Calculated properties

- monoclinic MgSiO₃ [Cm, #8], +1.5% biaxial strain in the (100) plane, other dimensions held: PBEsol total energy per atom referenced to zero strain 4.376 meV per atom, avg. in-plane stress (+ = tension) 4.994 GPa
- trigonal ordered Mg₀.₅Zn₀.₅O [P3m1, #156], +1% biaxial strain in the (0001) plane: LDA lowest optical-branch frequency at the BZ center (negative for an imaginary mode) 138.3 cm^-1, one-third of the trace of the high-frequency dielectric tensor 3.736
- InGaSe2 [P-6m2]: PBE+D3(BJ) cell length a 3.896 Å, lattice parameter c 16.39 Å, mass density 5.280 g cm⁻³, avg. NN distance rNN 2.556 Å
- cubic ordered Si₀.₅Sn₀.₅ [Fm3̄m, #225]: r2SCAN B0 73 GPa
- hexagonal ordered W₀.₇₅Mo₀.₂₅S₂ [P6̄m2, #187], +2.25% biaxial strain in the (0001) plane: PBE+D3(BJ) cell volume per atom 18 Å³/atom
- trigonal Al₃P₂As [P3m1, #156]: LDA orientationally averaged effective hole mass (harmonic average) 0.311 m_e, shear modulus (VRH average) 47.03 GPa, VRH Young's modulus 118.8 GPa, elastic constant C11 155.4 GPa, elastic constant C12 52.58 GPa
- cubic CdCoO₃ [Pm3̄m, #221]: PW91 density of states N(E) averaged over approximately EF ± 0.4 eV 0.675 states/eV per atom, degree of spin polarisation around EF -74.80 %, maximum atom-resolved spin moment 1.809 Bohr magnetons
- tetragonal ZrAl₃, +4.5% biaxial strain in the (001) plane: PBE density of states N(E) averaged over approximately EF ± 0.2 eV 0.337 states/eV per atom, total energy per atom referenced to zero strain 48.59 meV per atom, avg. in-plane stress (+ = tension) 8.974 GPa
- alpha-Si3N4 [P31c], -1.5% biaxial strain in the (11-20) plane: PBEsol cell volume per atom 10 Å³/atom [measured: unstrained Si3N4 (P31c): volume 10.49 Å³/atom (diffraction)]
- monoclinic GeSn₅O₆ [Cm, #8]: PBE cell volume per atom 18 Å³/atom
- CuSe, 2D slab: PBE ΔHf -0.1 eV per atom
- monoclinic LaYTa₂O₈ [P2, #3], +4.5% shear strain between [010] and [100]: vdW-DF-cx orientationally averaged effective hole mass (harmonic average) 2.422 m_e
- orthorhombic ScCoSi [Pnma, #62], -1.5% uniaxial strain along [100]: PBEsol first-shell Sc bond distance (max.) 3.301 Å, mean transverse strain ε_trans 0.457 %
- WMoS4, sheet, -0.75% uniaxial strain in its plane, at right angles to a shortest lattice vector: Stillinger-Weber (force field) total energy per atom referenced to zero strain 0.542 meV per atom, uniaxial membrane stress (negative in compression) -0.825 N/m
- trigonal LaYSc₂O₆ [P3̄m1, #164], -1.5% biaxial strain in the (0001) plane, other dimensions held: r2SCAN total energy per atom referenced to zero strain 8.098 meV per atom, avg. in-plane stress (+ = tension) -5.891 GPa
- Sc3AlN4 [P4/mmm]: r2SCAN cell volume per atom 11 Å³/atom
- InSbSeTe2, sheet, on the lattice of BiSbSeTe2: TPSS ionisation energy 5.1 eV
- rhombohedral KAsF₆ [R3̄, #148]: r2SCAN+rVV10 electron effective mass m* 0.88 m_e
- monoclinic Cd₅HgSe₃Te₃ [Cm, #8], +0.5% uniaxial strain along [100]: PBEsol first-shell Te bond distance (max.) 2.816 Å, mean transverse strain ε_trans -0.187 %
- GeTe, 2D slab: r2SCAN+rVV10 (remark: doubtful) electron effective mass m* 0.09 m_e
- tetragonal CuIn₄ [I4/mmm, #139], +3% uniaxial strain along [100], other dimensions held: PBE density of states N(E) averaged over approximately EF ± 0.2 eV 0.413 states/eV per atom, total energy per atom referenced to zero strain 3.901 meV per atom, uniaxial tensile stress (negative in compression) 1.690 GPa
- tetragonal LiTaO₃ [P4/mbm, #127]: PBE structural energy difference relative to the R3c form 90.68 meV per atom
- MnFe2Pt [P-6m2]: PBE (remark: doubtful) cell volume per atom 13 Å³/atom
- orthorhombic GeTiCSn [Pmm2, #25]: PBE lowest optical-branch frequency at the BZ center (negative for an imaginary mode) -27.01 cm^-1
- tetragonal CuS [P4₂/mmc, #131], +1.5% uniaxial strain along [110]: r2SCAN+D4 cell volume per atom 18 Å³/atom [measured: unstrained CuS (P63/mmc): volume 16.97 Å³/atom (diffraction)]
- clausthalite (PbSe), -0.5% biaxial strain in the (111) plane: PBEsol cell length a 6.094 Å, mass density 8.401 g cm⁻³, avg. NN distance rNN 3.047 Å, shortest Se–X distance (X in the first shell) 3.047 Å, first-shell Se bond distance (max.) 3.047 Å, strain perpendicular to the (111) plane 0.546 % [measured: unstrained PbSe (clausthalite, Fm-3m): density 8.1 g/cm³ (288 K); unstrained PbSe (rock-salt, Fm-3m): a = 6.12 Å (300 K)]
- monoclinic ordered In₀.₅Ga₀.₅Sb [Cm, #8], Cm order with 54% unlike pairs: HSEsol (remark: doubtful: it includes the strain energy of another functional's geometry) energy relative to the P3m1 ordering -5.137 meV per atom
- ZrTiO4 [Cmmm], +0.8% biaxial strain in the (100) plane: rigid-ion Morse (force field) cell volume per atom 12 Å³/atom
- trigonal TiTaNb₄N₆ [P3m1, #156]: MACE-MPA-0 (machine-learned potential) ΔHf -1.2 eV per atom
- GeSb2Te4 [I-4m2]: PBEsol mass density 6.388 g cm⁻³, avg. NN distance rNN 2.969 Å, cell length a 6.014 Å, lattice parameter c 11.88 Å, ⟨d⟩ from the Sb site to its 6 NNs 3.018 Å [measured: GeSb2Te4 (stable, layered, R-3m): density 6.467 g/cm³ (calculated from lattice parameters)]
- orthorhombic CoNiCu [Imm2, #44]: r2SCAN calculated bandgap 0.0 eV
- Cd2SeTe [P3m1], +0.75% biaxial strain in the (0001) plane: PBE calculated minimum direct band gap 0.213 eV